Calculated properties

* monoclinic In₂Al₂PAs₃ [Pm, no. 6]: MACE-MPA-0 (machine-learned potential) maximum zone-centre phonon frequency ω_max of the modelled cell 364.2 cm^-1, mixing energy relative to In₄PAs₃ and Al₄PAs₃ in the Pm structure 16.48 meV/atom
* NaLaZr2O6 [Imm2], N substituting for O (site 2 of 3), 1 in 18: DFT (PBEsol) total spin magnetic moment of the cell 0.999 μ_B, largest on-site spin moment 0.507 μ_B
* alpha-quartz silicon dioxide [P3₁21, no. 152], B_Si defect, 1/9 substitution: DFT-LDA total spin magnetic moment of the cell 1 μ_B, largest on-site spin moment 0.258 μ_B
* GeSi2C2Sn [P3m1]: DFT (r2SCAN) formation energy from the elements 0.45 eV/atom
* monoclinic Hf₂Si₃C₅ [Cm, no. 8]: hybrid DFT (HSE06) computed largest spacing between adjacent energy levels near the Fermi level 1.526 eV, computed highest occupied to lowest unoccupied eigenvalue gap 1.526 eV
* WMo2S4Se2 [P3m1], neutral Mo vacancy (next to 6 S), 36-atom cell: vdW-DF (remark: doubtful: the moment doesn't fit the electron count, so bands are partly filled on this k-mesh) total spin magnetic moment of the cell 1.754 μ_B, largest on-site spin moment 0.284 μ_B
* rhombohedral ordered AlP₀.₂As₀.₈ [R3m, no. 160]: DFT-LDA computed largest spacing between adjacent energy levels near the Fermi level 1.434 eV, computed highest occupied to lowest unoccupied eigenvalue gap 1.434 eV
* tausonite (STO), Bi_Sr defect, 1/8 substitution: DFT (PBEsol) lattice constant a 3.888 Å, ⟨d⟩ from the doped site to its 12 NNs 2.713 Å, relative change in mean atomic volume 0.095 %
* GeSi2N4 [Cc], neutral Si vacancy (site 1 of 2), 28-atom cell: RPBE+D3 total spin magnetic moment of the cell 4 μ_B, largest on-site spin moment 0.251 μ_B
* TiO2-II [Pbcn], (010) surface, 11.2 Å film: hybrid DFT (HSE06) computed bandgap 4.14 eV; vs expt.: TiO2 (Pbcn): band gap 3.18 eV (powder, nanostructure, valence-loss EELS and UV-VIS diffuse reflectance)
* TiTa2NbC4 [R3m], (11-20) surface, 6.3 Å film: DFT (PBE) DOS near E_F (about ±0.2 eV) 0.454 states/eV per atom
* Fe3Ni2 [C2/m]: MACE-MPA-0 (machine-learned potential) (remark: without LO-TO splitting) highest optical phonon frequency at Γ 254 cm^-1
* 1T-hafnium disulphide, 2D sheet, 1L: LDA (VWN) computed bandgap 1.13 eV; vs expt.: bulk HfS2 (1T layered, P-3m1): band gap 2.0 eV
* tetragonal SnCuAg [I4/mmm, no. 139]: PET-OMat-S (machine-learned potential) K_0 76 GPa
* SiC [P3m1], N substituting for C (site 5 of 5), 1 in 20: DFT (PBE) lattice constant a 3.092 Å, cell length c 12.62 Å, ⟨d⟩ from the doped site to its 4 NNs 1.930 Å, relative change in mean atomic volume -0.459 %
* orthorhombic GaIn₂P₃ [Imm2, no. 44]: rSCAN (remark: doubtful: it includes the strain energy of another functional's geometry) formation energy from the elements -0.41 eV/atom
* φ-AgIn2 [I4/mcm], (101) surface, 11.2 Å film: DFT (PBE) E_vac − E_F 4.05 eV
* cesium hexafluorobismuthate, (112̄0)-oriented film, ~8 Å thick: HSE06@PBE computed bandgap 5.57 eV
* Si2N2O [Cmc21], P substituting for O, 25% P: DFT (PBEsol) lattice constant a 9.277 Å, unit cell dimension b 5.499 Å, cell length c 4.848 Å, ⟨d⟩ from the doped site to its 2 NNs 2.202 Å, relative change in mean atomic volume 3.061 %
* GaVC2 [R3m], neutral V-on-Ga antisite, 28-atom cell: DFT (PBEsol) average outward relaxation of the first-neighbor shell around the defect -0.097 Å, greatest distance moved by any host atom 0.111 Å
* tetragonal TiZr₂HfO₈ [I4̄2m, no. 121]: DFT (PBE) cell volume per atom 11.2 A^3/atom
* perovskite potassium trifluorozincate [Pm3̄m, no. 221], Ga_Zn defect, 25% Ga-doped: DFT (r2SCAN) (remark: doubtful: the moment doesn't fit the electron count, so bands are partly filled on this k-mesh) total spin magnetic moment of the cell 0.594 μ_B, largest on-site spin moment 0.282 μ_B
* monoclinic CuCoTi₂ [P2₁/m, no. 11], (010) facet, 7.5 Å thick film: DFT-LDA nearest-neighbor distance averaged over all atoms 2.327 Å, slab thickness between the outermost nuclei 6.043 Å, minimum interatomic distance 2.211 Å
* CaCuO2 [P4/mmm]: DFT (PBEsol) DOS near E_F (about ±0.4 eV) 0.175 states/eV per atom